cubic VAu7 intermetallic [Fm-3m, no. 225], (211) slab by r2SCAN+rVV10 => surface formation energy 1.4 J m-2
orthorhombic magnesium zinc tin oxide MgZnSnO4 [Imma, no. 74] by HSE06 => calculated minimum direct band gap 3.94 eV, calculated Eg (with SOC) 3.94 eV
α-quartz SiO2 [P3121] by r2SCAN => G 44 GPa, E 96 GPa [expt.: shear modulus = 45.6 GPa (quartz), Young's modulus = 76 GPa (quartz, single crystal, whisker, tensile along whisker axis)]
Ba2OTe [P4/nmm] by HSE06 => cell volume per atom 37 A^3/atom [expt.: volume = 31.49 Å³/atom (200 K, diffraction)]